DFT results

We ran PBEsol on tetragonal TbTe₂ (P4/nmm, No. 129) (+2.25% isotropic strain within the (001) plane) and found that its theoretical band gap Eg is 0.00 eV.
When Ga4Cl7 (R-3m) is calculated with r²SCAN, the theoretical direct gap Eg,dir is 3.506 eV.
We ran PBEsol on rhombohedral CoFe₃Li₄Se₈ (R3̄m, No. 166) and found that its net magnetization is 0.19 μ_B/atom.
When orthorhombic Mg₃O₇Zn₄ (Imm2, No. 44) ([010]–[100] shear strain: +0.75%) is calculated with PBEsol, the electron band mass is 0.25 m_e.
We ran PBE on monoclinic MgO₇Si₂Sn (C2, No. 5) and found that its bulk modulus B is 148 GPa.
We ran PBE on CuCr2O4 (Fd-3m) (+0.75% biaxial strain in the (111) plane) and found that its largest atomic spin magnetic moment is 2.631 μ_B, its strain energy per atom is 0.868 meV atom⁻¹ and its average in-plane normal stress (+ tensile, − compressive) is 2.010 GPa. Experiment gives unstrained CuCr2O4 (Fddd) an ordered moment of 2.61 μB (for Cr, 2 K, neutron powder diffraction).
We ran PBE on cubic C₆Co₂₀Ti₃ (Fm3̄m, No. 225) and found that its atomic volume is 9.6 Å^3/atom.
When monoclinic Mo₃TaW₂ (Pm, No. 6) (+1.5% strain along [100], no Poisson relaxation) is calculated with PBEsol, the average nearest-neighbor distance ⟨dNN⟩ is 2.712 Å, the shortest center-to-vertex distance in the Mo coordination polyhedron is 2.686 Å and the longest Mo bond length in the first coordination shell is 3.236 Å.
When cubic gallium antimonide is calculated with PET-MAD-S 1.6 (machine-learned potential), the GH is 28.73 GPa, the VRH Young's modulus is 72.00 GPa, the elastic stiffness coefficient c11 is 74.47 GPa, the elastic stiffness coefficient c12 is 35.66 GPa, the elastic stiffness coefficient c44 is 37.37 GPa and the Hill-averaged Poisson ratio is 0.253. Experiment gives GaSb (F-43m) a shear modulus of 35.4 GPa (zincblende, isotropic polycrystal average), a Young's modulus of 88 GPa (zincblende, isotropic polycrystal average), a C11 of 88.42 GPa (zincblende, 298 K), a C12 of 40.2 GPa, a C44 of 43.22 GPa (zinc blende, single crystal, 296 K, ultrasound) and a Poisson's ratio of 0.3 (sphalerite).
We ran MACE-MPA-0 (machine-learned potential) on a 2D sheet of ReS₃SeW (uniaxially strained in-plane by -1.5%, normal to a shortest lattice vector) and found that its strain energy per atom is 2.115 meV atom⁻¹ and its in-plane uniaxial stress (+ tensile, − compressive) is -1.471 N/m.
When orthorhombic ClIK₂ (Amm2, No. 38) is calculated with HSE06@PBE, the theoretical direct gap Eg,dir is 4.932 eV.
When MnPS3 (C2/m) (+2.25% uniaxial strain along [010], other dimensions held) is calculated with LDA, the largest atomic spin magnetic moment is 4.355 μ_B. Measurements on unstrained MnPS3 (C2/m) find an ordered moment of 4.43 μB (for Mn, by neutron diffraction).
We ran GFN1-xTB (tight binding) on rhombohedral Ag₂Br₃ (R3̄c, No. 167) and found that its density of states N(E) averaged over approximately EF ± 0.2 eV is 1.141 states/eV per atom.
We ran GLLB-SC on rhombohedral CdSSe₃Zn₃ (R3m, No. 160) and found that its theoretical band gap Eg is 2.23 eV.
We ran PBE on rhombohedral In₂LuMnNi₄ (R3̄m, No. 166) (-0.8% isotropic strain within the (0001) plane) and found that its density of states N(E) averaged over approximately EF ± 0.2 eV is 0.585 states/eV per atom, its degree of spin polarisation around EF is -21.68 %, its largest atomic spin magnetic moment is 3.579 μ_B, its strain energy per atom is 1.332 meV atom⁻¹ and its average in-plane normal stress (+ tensile, − compressive) is -1.815 GPa.
When trigonal CrHf₃Mo₂N₆ (P3m1, No. 156) is calculated with r²SCAN (remark: not the ground state), the density of states N(E) averaged over approximately EF ± 0.4 eV is 0.326 states/eV per atom, the degree of spin polarisation around EF is 4.66 % and the largest atomic spin magnetic moment is 2.148 μ_B.
When orthorhombic AuCoFe₃Pd (Amm2, No. 38) is calculated with PBE, the atomic volume is 13.4 Å^3/atom.
When trigonal ClNPbZn (P3m1, No. 156) is calculated with rev-vdW-DF2, the atomic volume is 22.7 Å^3/atom.
We ran revPBE on cubic AlO₃Sb (Pm3̄m, No. 221) and found that its bulk modulus B is 179 GPa.
When RhRu2Al3 (P-3m1) is calculated with PBE, the density of states N(E) averaged over approximately EF ± 0.2 eV is 0.526 states/eV per atom, the directionally averaged bare plasma frequency is 5.601 eV, the ωp (basal plane) is 5.697 eV, the c-axis Drude plasma frequency is 5.402 eV, the bulk resistivity × MFP, directional mean is 10.33 10⁻¹⁶ Ω m² and the product of resistivity and electron mean free path in the ab plane is 10.49 10⁻¹⁶ Ω m².
When a 2D sheet of PtSe₄Sn (+2.4% in-plane uniaxial strain perpendicular to the shortest lattice vector, other dimensions fixed) is calculated with PBE, the ionization energy is 5.52 eV.
We ran PET-OMat-S (machine-learned potential) on Sc2InGaN4 (Pmmm) (remark: without LO-TO splitting) and found that its highest-frequency Γ mode without LO–TO splitting is 602 cm⁻¹.
When W3NbS7Se (P3m1) (+1% biaxial strain in the (0001) plane) is calculated with r²SCAN+D3(BJ), the atomic volume is 18.9 Å^3/atom.
When tetragonal GeMg₄Si (P4/mmm, No. 123) is calculated with PET-MAD-S 1.6+D3(BJ) (machine-learned potential), the atomic volume is 20.9 Å^3/atom.